ordered Sn0.5Ge0.125Si0.375 (space group Pmm2), +2.4% biaxial strain in the (010) plane; PBEsol; energy relative to the unstrained cell: 11.05 meV/atom; mean in-plane stress, positive in tension: 2.584 GPa
3C-CSi (space group F-43m), -1.5% uniaxial strain along [110]; GFN1-xTB (tight binding); energy relative to the unstrained cell: 2.831 meV/atom; uniaxial stress, positive in tension: -5.402 GPa
ordered Mg0.2Cd0.2Zn0.6S (space group R3m); MACE-MPA-0+D3(BJ) (machine-learned potential); formation energy: -0.94 eV per atom
ordered Ga0.75Al0.25N (space group P3m1), +1.6% uniaxial strain along [0001]; PET-OMAD-S (machine-learned potential); energy relative to the unstrained cell: 2.810 meV/atom; uniaxial stress, positive in tension: 5.126 GPa
Pb2RuTaO6 (space group P4/mmm); PBEsol; volume: 12.7 Å³ per atom
Cr2Se2Te (space group R3m); rev-vdW-DF2; magnetic moment: 1.20 μB per atom
SeTeW, free-standing 2D crystal; PBEsol (remark: without LO-TO splitting); highest zone-center phonon: 285 cm⁻¹
HRbS (space group P21/m); SevenNet-0 (machine-learned potential); volume: 27.4 Å³ per atom
Br2LaN2Sb (space group Pmm2); LDA (remark: doubtful: the average over energy may be far from the value at the Fermi level itself, and can even change the other way); density of states within about 0.2 eV of the Fermi level: 0.247 states/eV per atom
YP2 (space group P6/mmm); LDA; formation energy: -0.85 eV per atom
Er-Ga compound ErGa2 (space group P6/mmm); SCAN; magnetic moment: 0.97 μB per atom
FeB2SnO6 (space group P-1); PBE+U; volume: 10.2 Å³ per atom
Al3Ga3NP5 (space group Cm), +3% uniaxial strain along [010], other dimensions held; PBE; energy relative to the unstrained cell: 7.647 meV/atom; uniaxial stress, positive in tension: 4.218 GPa
ordered Mg0.5Zn0.5O (space group R3m), +1.5% biaxial strain in the (0001) plane; WC; volume: 12.2 Å³ per atom
cubic HfO3Pb; B3LYP; theoretical smallest direct gap: 3.996 eV; vs experiment: HfO3Pb (perovskite, Pbam): band gap = 3.4 eV (optical measurement)
potassium silver selenide (K5AgSe3) (space group P-62m); LDA; theoretical band gap: 0.85 eV
CPbSnTi (space group P3m1); PBEsol; density: 7.836 g/cm³; mean distance to the nearest neighbour: 2.394 Å; lattice constant a: 3.414 Å; lattice constant c: 16.20 Å; mean distance from the Ti site to its 4 nearest neighbours: 2.948 Å
Nb3Mo4 (space group C2/m); PBE; volume: 16.7 Å³ per atom
LaYSc2O6 (space group P-3m1), +1.8% shear strain between [11-20] and [0001]; PBEsol (remark: doubtful); hole mass (harmonic mean over directions): 1.616 m_e
strontium lead chloride (SrPbCl4) (space group R-3m); LDA; bulk modulus: 48 GPa
BiLaLi3P (space group P3m1); SevenNet-0 (machine-learned potential); lowest optical phonon at the zone centre (negative if imaginary): 69.77 cm⁻¹
K2NiF4-type HfO4Sr2; r2SCAN; density: 6.535 g/cm³; mean distance to the nearest neighbour: 2.160 Å; lattice constant a: 4.078 Å; lattice constant c: 12.76 Å; mean distance from the Hf site to its 6 nearest neighbours: 2.055 Å
ordered MgSe0.5Te0.5 (space group R3m); r2SCAN; volume: 29.9 Å³ per atom
Pt-Al compound Pt3Al (space group Pm-3m), +1.6% biaxial strain in the (001) plane; PBEsol; volume: 14.8 Å³ per atom